{"formula": "Au3Cu", "sg": "Pmmn", "lab value": "Au3Cu (Pm-3m): volume = 15.76 Å³/atom (diffraction)", "xc": "rMS-RPBEl", "mean atomic volume [Å³/atom]": 15.9}
{"formula": "RuCo3GeSi3", "sg": "R3", "case": "-3% biaxial strain in the (0001) plane", "xc": "DFT (PBEsol)", "out-of-plane strain ε⊥ for the (0001) orientation [%]": 2.639}
{"formula": "CuZn4O5", "sg": "Immm", "xc": "AM05", "magnetic moment [μB/atom]": 0.07}
{"formula": "CsSn2Br5", "sg": "I4/mcm", "case": "+3% uniaxial strain along [110]", "lab value": "unstrained CsSn2Br5 (I4/mcm): optical gap = 3.3 eV (powder, diffuse reflectance)", "xc": "PBE0-1/3", "calculated band gap Eg [eV]": 4.36}
{"formula": "UAsS", "sg": "I4/mmm", "lab value": "UAsS (P4/nmm): saturation moment per atom = 0.39 μB (4.2 K, spontaneous moment from easy-axis magnetisation)", "xc": "DFT (PBEsol)", "magnetic moment [μB/atom]": 0.70}
{"formula": "La5InSe4", "sg": "I4/m", "xc": "DFT (r2SCAN)", "formation energy [eV per atom]": -1.93}
{"formula": "Zn2BeCd3Se6", "sg": "P3m1", "xc": "DFT (r2SCAN)", "electron effective mass [m_0]": 0.12}
{"formula": "Cs3NbO4", "sg": "Imm2", "case": "+1.5% biaxial strain in the (001) plane", "xc": "DFT (PBEsol)", "energy difference ΔE with respect to the unstrained lattice [meV atom⁻¹]": 1.197, "average in-plane stress (σxx + σyy)/2 (tensile > 0) [GPa]": 0.618}
{"formula": "GeSnO3", "sg": "Pm-3m", "xc": "DFT (PBEsol)", "formation energy [eV per atom]": -1.07}
{"formula": "Ge7Si", "sg": "Cm", "case": "+2.25% uniaxial strain along [100]", "xc": "DFT (PBEsol)", "calculated band gap Eg [eV]": 0.00}
{"formula": "Li2CdSTe", "sg": "P3m1", "xc": "PET-OMat-S (machine-learned potential)", "mean atomic volume [Å³/atom]": 22.8}
{"formula": "ZrTiO4", "sg": "P2/c", "case": "-2% biaxial strain in the (010) plane", "xc": "SevenNet-l3i5 (machine-learned potential)", "energy difference ΔE with respect to the unstrained lattice [meV atom⁻¹]": 10.70, "average in-plane stress (σxx + σyy)/2 (tensile > 0) [GPa]": -7.841}